Simulation summary

The (010) surface of AlMnB (space group C2/m) (5.8 Å film) was studied in DFT (PBEsol), where its magnetization M equals 0.35 μ_B/atom.
The (001) surface of RhCo (space group P2/m) (12.6 Å film) was studied in PET-OMat-S (machine-learned potential), where its γ_surf equals 1.87 J/m^2.
Within MACE-MPA-0 (machine-learned potential), SmN (space group Fm-3m) is found to have a GH of 104.5 GPa, a modulus of elasticity (Hill average) of 254.8 GPa, an elastic constant C11 of 285.3 GPa, an elastic constant C12 of 84.10 GPa, an elastic constant C44 of 107.2 GPa and a νH of 0.219.
The (101) surface of Cs3Au2Br (space group P4/mmm) (8.0 Å film) was studied in DFT (r2SCAN), where its IP equals 3.09 eV.
palmierite-type V2Sr3O8 was studied in PET-OMat-S (machine-learned potential), where its cell volume per atom equals 14.7 Å3/atom. As measured, V2Sr3O8 (R-3m) has a volume of 14.10 Å³/atom (diffraction).
Pt2TaS3Se3 (space group Cm) was studied in DFT-LDA (remark: doubtful: it includes the strain energy of another functional's geometry), where its formation energy equals -0.57 eV/atom.
Within DFT (r2SCAN), the (001) surface of MoNaF6 (space group Fm-3m) (8.4 Å film) is found to have an average nearest-neighbor distance of 1.926 Å, a geometric slab thickness excluding atomic radii of 8.069 Å and a separation of the closest pair of atoms of 1.820 Å.
Within PBEsol+SOC, the (11-20) surface of VZnLa2O6 (space group R-3) (5.6 Å film) is found to have an IP of 3.26 eV.
Within AM05, antifluorite Li2S (space group Fm-3m) is found to have a calculated E_gap of 3.32 eV.
Within mBEEF, the (11-20) surface of Ga2Zn2YSr (space group P-3m1) (8.9 Å film) (remark: doubtful: it includes the strain energy of another functional's geometry) is found to have a γ_surf of 1.15 J/m^2.
Within OFR2, SnHgLa4Mg2 (space group Pmmm) (remark: doubtful: the cell isn't fully relaxed) is found to have a formation energy of -0.42 eV/atom.
Within optB88-vdW, the (11-20) surface of AlAuS2 (space group R-3m) (12.3 Å film) is found to have a calculated E_gap of 1.93 eV.